Computed values

vdW-DF-C09 predicts that a (0001) film of Ag (about 14 Å thick, with Ti for the outermost Ag) has a total magnetic moment per atom of 0.30 μB per atom. AM05 gives SnZr<sub>3</sub>La<sub>2</sub>K<sub>2</sub>O<sub>12</sub> (I4mm) (remark: doubtful: it includes the strain energy of another functional's geometry) an enthalpy of mixing ΔH<sub>mix</sub> from the P4/mmm end members KLaSn<sub>2</sub>O<sub>6</sub> and KLaZr<sub>2</sub>O<sub>6</sub> of -9.236 meV/atom. vdW-DF2 gives a sheet of CrIBr2 (remark: doubtful: it includes the strain energy of another functional's geometry) an E<sub>mix</sub> (reference: CrI<sub>3</sub> and CrBr<sub>3</sub> sheets of the same type) of 3.863 meV/atom. PET-MAD-S 1.6 (machine-learned potential) gives AgInSe2 (P4/nmm) a lowest optical phonon frequency at Γ (imaginary shown as negative) of 21.75 1/cm. GGA-PBEsol predicts that the (010) face of SiGe<sub>2</sub>N<sub>4</sub> (P2<sub>1</sub>/m) (film 4.5 angstroms in thickness) has a theoretical energy gap of 0.53 eV. GGA-PBE predicts that the (10-10) face of wurtzite GaSb (film 11.4 angstroms in thickness) has a surface energy σ of 0.38 J m⁻². GGA-PBE predicts that PrAlO3 (R-3c) (remark: doubtful) has a DOS within ~0.4 eV of E<sub>F</sub> of 1.019 states/eV per atom and a spin polarization near the Fermi level of 100 %. BLYP gives the (110) surface of B2 RuTi (Pm-3m) (6.5 Å film) a work function φ of 4.24 eV. r²SCAN gives an oxygen substitutional on fluorine (O<sub>F</sub>) in cubic ZrZnF<sub>6</sub> (16.7% O substitution) a length of lattice vector a of 8.094 Å, an average distance from the dopant site to its 2 nearest neighbors of 2.017 Å and a lattice volume change on a per-atom basis of 1.475 %. rev-vdW-DF2 gives Pt<sub>3</sub>TeSe<sub>5</sub> (P3m1) a DOS within ~0.4 eV of E<sub>F</sub> of 0.329 states/eV per atom. MACE-MPA-0 (machine-learned potential) predicts that Sn<sub>2</sub>Pb<sub>3</sub>GeP<sub>6</sub> (P31m) (remark: doubtful: it includes the strain energy of another functional's geometry) has a ΔH<sub>f</sub> of 0.09 eV per atom. rev-vdW-DF2 predicts that a cadmium substitutional on aluminum (Cd<sub>Al</sub>) (site 2 of 2) in ordered Al<sub>0.75</sub>In<sub>0.25</sub> (I4/mmm) (1 in every 24 substituted) has a DOS within ~0.4 eV of E<sub>F</sub> of 0.434 states/eV per atom. r²SCAN predicts that a neutral missing aluminum atom (v<sub>Al</sub>) (next to 8 Al, 1 Mo and 3 Ti) in Al<sub>6</sub>MoTi (C2/m) (24 atoms per supercell) has a DOS within ~0.4 eV of E<sub>F</sub> of 0.373 states/eV per atom. vdW-DF gives the (11-20) face of AgAu (R-3m) (film 4.3 angstroms in thickness) a DOS within ~0.2 eV of E<sub>F</sub> of 0.296 states/eV per atom. rigid-ion Morse (force field) predicts that ordered Mg<sub>0.5</sub>Zn<sub>0.5</sub>O (P3m1) has a volume per atom of 11.8 A^3/atom. PBE+D3(BJ) gives a 2D slab of Bi<sub>2</sub>PCl<sub>2</sub>I (Pmn2<sub>1</sub>) (1-layer-thick film) an ionization potential of 5.12 eV. GGA-PBE predicts that the (101) face of Mn<sub>2</sub>BaAs<sub>2</sub> (I4/mmm) (film 3.7 angstroms in thickness) (remark: not the ground state) has a work function φ of 3.71 eV. GGA-PBE predicts that AlZnIr<sub>4</sub>B<sub>4</sub> (C2/m) has a DOS within ~0.2 eV of E<sub>F</sub> of 0.212 states/eV per atom. GGA-PBE predicts that a slab model of the (010) surface of MnCrAs<sub>2</sub> (thickness: approx. 12 Å, indexing: ordered cell, substitution: Mo for outermost Cr) has a work function φ of 3.62 eV. PBE+D3(BJ) predicts that Sn<sub>3</sub>Ba (P6<sub>3</sub>/mmc) has a theoretical energy gap of 0.00 eV. Measurements on it find a band gap of 0 eV (metallic, no gap). HSE06@PBE predicts that the (0001) surface of beta-Si3N4 (P63/m) (7.3 Å film) has a theoretical minimum direct band gap of 3.346 eV. In the lab, bulk Si3N4 (c (cubic), Fd-3m) shows a band gap of 4.8 eV. MACE-MPA-0 (machine-learned potential) gives a nitrogen substitutional on sulfur (N<sub>S</sub>) in pyrite-type OsS<sub>2</sub> (1 in every 32 substituted) a substitution energy E<sub>sub</sub> of 3.07 eV. GGA-PBEsol predicts that a slab model of the (110) surface of Ra (roughly 11 Å in thickness, outermost Ra sites occupied by Ba) has a DOS within ~0.2 eV of E<sub>F</sub> of 1.125 states/eV per atom. rev-vdW-DF2 gives an iodine substitutional on tellurium (I<sub>Te</sub>) in hexagonal MoTe<sub>2</sub> (1 in every 16 substituted) a theoretical widest gap in the density of states around E<sub>F</sub> of 0.585 eV and a theoretical occupied-unoccupied gap of 0.000 eV. When undoped MoTe2 (2H, P63/mmc) is measured, the band gap is 1.0 eV. HSE predicts that a neutral missing scandium atom (v<sub>Sc</sub>) in ordered Sc<sub>0.5</sub>Al<sub>0.5</sub>N (P4/mmm) (32 atoms per supercell) has a theoretical widest gap in the density of states around E<sub>F</sub> of 2.423 eV and a theoretical occupied-unoccupied gap of 0.000 eV. optB86b-vdW predicts that a bismuth substitutional on hafnium (Bi<sub>Hf</sub>) in Mg<sub>2</sub>GeHfO<sub>6</sub> (R3) (1 in every 4 substituted) has a theoretical widest gap in the density of states around E<sub>F</sub> of 2.354 eV and a theoretical occupied-unoccupied gap of 0.125 eV. GGA-PBE predicts that AlScO<sub>3</sub> (R3c) has a theoretical widest gap in the density of states around E<sub>F</sub> of 4.780 eV and a theoretical occupied-unoccupied gap of 4.780 eV. HSE06@PBE predicts that the (010) face of Zn<sub>2</sub>MgO<sub>3</sub> (Imm2) (film 4.9 angstroms in thickness) has an ionization potential of 7.34 eV. SevenNet-0 (machine-learned potential) gives the (100) face of MoTa (Cmmm) (film 8.0 angstroms in thickness) a surface energy σ of 2.84 J m⁻². GGA-PBEsol predicts that the (100) face of BiIn (P4/nmm) (film 7.4 angstroms in thickness) (remark: doubtful: it includes the strain energy of another functional's geometry) has a surface energy σ of 0.49 J m⁻². PET-OMat-S (machine-learned potential) predicts that PdNiCo<sub>4</sub>Fe<sub>6</sub> (I4/mmm) has an arithmetic mean of the Voigt and Reuss shear moduli of 66.27 GPa, a polycrystalline Young's modulus (Hill) of 176.0 GPa, a maximum phonon frequency at Γ (simulation cell) of 307.4 1/cm and an enthalpy of mixing ΔH<sub>mix</sub> from the P4/mmm end members Fe<sub>3</sub>Co<sub>2</sub>Ni and Fe<sub>3</sub>Co<sub>2</sub>Pd of 9.616 meV/atom. GGA-PBE gives neutral ruthenium on the titanium site (Ru<sub>Ti</sub>) in Al<sub>2</sub>Ru<sub>4</sub>NbTi (R-3m) (32 atoms per supercell) (remark: doubtful) a DOS within ~0.4 eV of E<sub>F</sub> of 0.468 states/eV per atom.